DFT results

DyMn6Ge6 [#191]
functional: r²SCAN
remark: 4f moments left out
largest atomic moment: 2.45 μB
magnetisation: 0.00 T
size of the spin polarisation at Fermi level: 0.0 %
lead of parallel spins over the best other order: -18 meV per magnetic atom
observed: ordered moment = 9 μB (for Dy, 2 K, neutron diffraction)

EuNi5H4 [Cmmm]
functional: r²SCAN
remark: the magnetic order is undecided
largest atomic moment: 6.47 μB
magnetisation: 0.75 T
size of the spin polarisation at Fermi level: 42 %
lead of parallel spins over the best other order: -4 meV per magnetic atom

P3-NaVS2
functional: r²SCAN
largest atomic moment: 1.67 μB
magnetisation: 0.00 T

Cu2CdO4 [#12]
functional: r2SCAN+rVV10
largest atomic moment: 0.99 μB
magnetisation: 0.00 T
lead of parallel spins over the best other order: -15 meV per magnetic atom

SrThTi2O6 [#26]
functional: r2SCAN+U
largest atomic moment: 0.63 μB
magnetisation: 0.00 T
lead of parallel spins over the best other order: -2 meV per magnetic atom

K2AgCuF6 [P21/c]
functional: r2SCAN+rVV10
largest atomic moment: 1.02 μB
magnetisation: 0.00 T
lead of parallel spins over the best other order: -51 meV per magnetic atom

rock-salt gadolinium monobismuthide
functional: r²SCAN
largest atomic moment: 7.10 μB
magnetisation: 0.00 T
size of the spin polarisation at Fermi level: 0.0 %
lead of parallel spins over the best other order: -11 meV per magnetic atom

Ca2CoO2Br2 [P3m1]
functional: r2SCAN+U+rVV10
largest atomic moment: 2.28 μB
magnetisation: 0.00 T
lead of parallel spins over the best other order: -3 meV per magnetic atom